{"compound": "cubic BaNbO3", "method": "DFT (r2SCAN)", "volume [A^3/atom]": 14, "lab value": "volume = 13.18 Å³/atom (diffraction)"}
{"compound": "Ti3SiB", "space_group": "Cmcm, #63", "method": "DFT (PBEsol)", "remark": "doubtful: it relaxed to a cell whose proportions differ from the given one's by over 8%", "volume [A^3/atom]": 14}
{"compound": "Ca2Cu6P5", "space_group": "I4/mmm, #139", "system": "-2.4% (001) biaxial strain", "method": "DFT (r2SCAN)", "volume [A^3/atom]": 15}
{"compound": "C12H12N2S2", "space_group": "P-1, #2", "system": "pressurized to 3 GPa", "method": "DFT-LDA", "volume [A^3/atom]": 8}
{"compound": "Mo6Pt7", "space_group": "R-3m, #166", "method": "DFT (PBEsol)", "volume [A^3/atom]": 16}
{"compound": "YSc2AlC", "space_group": "P4/mmm, #123", "method": "r²SCAN-L", "volume [A^3/atom]": 20}
{"compound": "MgCd3SeTe3", "space_group": "Amm2, #38", "method": "DFT (r2SCAN)", "volume [A^3/atom]": 33}
{"compound": "Mg3Nb2O8", "space_group": "C2/m, #12", "method": "DFT (r2SCAN)", "volume [A^3/atom]": 12}